Simulation summary

Crystal & Space group & lab value & Method & Volume [Å³/atom] \\
\hline
Ca2ZrHO2 & P4/nmm & - & r2SCAN+rVV10 & 14 \\
Cs5C8 & R-3m & - & r2SCAN+rVV10 & 41 \\
TiO2 & I-42d & TiO2 (P42/mnm): volume = 10.39 Å³/atom (300 K, diffraction) & r2SCAN+rVV10 & 23 \\
NiPtF6 & R-3 & volume = 12.00 Å³/atom (diffraction) & DFT-r2SCAN & 12 \\